Computed values

3R-MoSe2 (space group R3m), +2% uniaxial strain along [0001], other dimensions held
functional: r2SCAN+D3(BJ)
hole eff. mass (directional harmonic avg.): 0.960 m_0
strain energy per atom: 0.858 meV/atom
uniaxial tensile stress (negative in compression): 0.811 GPa
experimental value: MoSe2 (P63/mmc): hole mass = 0.6 m_e (monolayer, 80 K, micro-ARPES)

orthorhombic barium hafnium titanium oxide Ba3HfTi2O9 (space group Amm2), (010) in-plane biaxial strain of -0.75%
functional: DFT-r2SCAN
remark: doubtful
hole eff. mass (directional harmonic avg.): 1.338 m_0